Computed values

| crystal | space group | method | result | expt. |
|---|---|---|---|---|
| chromium(II) fluoride (CrF2) | P-1, #2 | r2SCAN+U | highest magnetic moment on any atom 2.92 μ_B; saturation magnetisation μ_0M_s 0.00 T; energy advantage of parallel spin alignment over the best alternative arrangement -132 meV per magnetic atom | CrF2 (distorted rutile, P21/c): ordered moment = 3.96 μB (for Cr) |
| Si2O3Cl2 | R-3, #148 | r2SCAN+D4 | mean atomic volume 19.6 Å³/atom | volume = 20.34 Å³/atom (291 K, diffraction) |
| SrBe3O4 (strontium beryllium oxide) | P-62c, #190 | r2SCAN+rVV10 | mean atomic volume 10.1 Å³/atom | volume = 10.21 Å³/atom (diffraction) |
| CuCdBS3 | Cc | HSEsol | net magnetization 0.00 μ_B/atom | - |
| Gd2NiSi2 (gadolinium nickel silicide) | Cmcm, #63 | r2SCAN | density 7.05 g/cm³; decomposition energy (negative if stable) 20 meV/atom; cohesion energy 5.20 eV per atom; density of states at the Fermi level 0.65 per eV per atom | - |
| LiMnTiBr6 | P312 | r2SCAN+U+rVV10 | theoretical smallest direct gap 1.61 eV | - |
| Sr2CoO4 | P21 | r2SCAN+U | formation enthalpy -2.22 eV per atom | - |
| Li2CuAs (lithium copper arsenide) | P6_3/mmc, #194 | HSE06 | density 4.23 g/cm³; decomposition energy (negative if stable) -66 meV/atom | - |
| Na2C3O7 | C2, #5 | HSE06 | mean atomic volume 12.3 Å³/atom | - |
| TlHg3O2F3 | Cm | r2SCAN+rVV10 | net magnetization 0.00 μ_B/atom | - |
| KAuSe (potassium gold selenide) | P-6m2, #187 | r2SCAN+rVV10 | density 6.57 g/cm³; decomposition energy (negative if stable) 63 meV/atom; cohesion energy 3.22 eV per atom; density of states at the Fermi level 0.05 per eV per atom | - |
| LiMnTiO4 (lithium manganese titanium oxide) | Imma, #74 | HSE06 | theoretical smallest direct gap 2.69 eV | - |